Calculated properties

At the PBEsol level, Ag₂S₃Sc₂Se (C2) shows an isotropic aggregate V_S of 1.398 km s⁻¹ and a Debye temperature Θ_D from the average sound velocity of 164.2 K.
According to PBEsol, barium zinc cadmium arsenide (Ba₄ZnCdAs₄) (Cm) has an isotropic aggregate V_S of 1.978 km s⁻¹ and a Debye temperature Θ_D from the average sound velocity of 209.5 K.
At the PBEsol level, Zr2VGa3 (R-3m) shows an isotropic aggregate V_S of 3.355 km s⁻¹ and a Debye temperature Θ_D from the average sound velocity of 434.2 K.
According to PBEsol, CuAu-ordered AlGaN2 (P-4m2) has an isotropic aggregate V_S of 4.861 km s⁻¹ and a Debye temperature Θ_D from the average sound velocity of 725.1 K.
According to PBEsol, AgLaSSe₂Sr (Cmcm) has an isotropic aggregate V_S of 2.053 km s⁻¹ and a Debye temperature Θ_D from the average sound velocity of 232.6 K.
At the MACE-MPA-0+D3(BJ) (machine-learned potential) level, BiSb3Si2O10 (P1) shows an isotropic aggregate V_S of 2.657 km s⁻¹ and a Debye temperature Θ_D from the average sound velocity of 366.1 K.
According to PBEsol, Hg₄SSeTe₂ (Cm) has an isotropic aggregate V_S of 1.288 km s⁻¹ and a Debye temperature Θ_D from the average sound velocity of 138.1 K.
According to MACE-MPA-0 (machine-learned potential), Pb4Cd2SeS3Te2 (Cm) has an isotropic aggregate V_S of 1.451 km s⁻¹ and a Debye temperature Θ_D from the average sound velocity of 159.6 K.
At the PET-MAD-S 1.6 (machine-learned potential) level, intermetallic Y₃CuPd₂In₃ (P-6) shows an isotropic aggregate V_S of 2.100 km s⁻¹ and a Debye temperature Θ_D from the average sound velocity of 251.3 K.
At the PBEsol level, cesium silver titanium selenide (Cs₂Ag₂TiSe₄) (C222) shows an isotropic aggregate V_S of 1.648 km s⁻¹ and a Debye temperature Θ_D from the average sound velocity of 176.9 K.
At the PBEsol level, ordered Zn₀.₂₅Cd₀.₇₅P₂ (P1) shows an isotropic aggregate V_S of 2.810 km s⁻¹ and a Debye temperature Θ_D from the average sound velocity of 333.6 K.
At the BEEF-vdW level, barium niobium tin oxide (Ba₂NbSnO₆) (Fm-3m) shows an isotropic aggregate V_S of 3.179 km s⁻¹ and a Debye temperature Θ_D from the average sound velocity of 423.1 K.
At the PET-OMat-S (machine-learned potential) level, Ag₄Ge₂S₄SeTe (Cm) shows an isotropic aggregate V_S of 1.679 km s⁻¹ and a Debye temperature Θ_D from the average sound velocity of 192.5 K.
According to MACE-MPA-0 (machine-learned potential), Cu₂GeSiZr (Cmcm) has an isotropic aggregate V_S of 2.882 km s⁻¹ and a Debye temperature Θ_D from the average sound velocity of 389.6 K.
According to MACE-MPA-0 (machine-learned potential), intermetallic Ru₄CuPtAl₆ (C2/m) has an isotropic aggregate V_S of 3.648 km s⁻¹ and a Debye temperature Θ_D from the average sound velocity of 506.4 K.
According to r2SCAN, silver indium telluride (AgInTe₂) (P-4m2) has an isotropic aggregate V_S of 1.556 km s⁻¹ and a Debye temperature Θ_D from the average sound velocity of 160.7 K. When AgInTe2 (I-42d) is measured, the Debye temperature is 155.9 K (extrapolated to 0 K). When AgInTe2 (diamond-like, I-42d) is measured, the transverse speed of sound is 1.516 km/s (ceramic, ultrasonic resonance interference).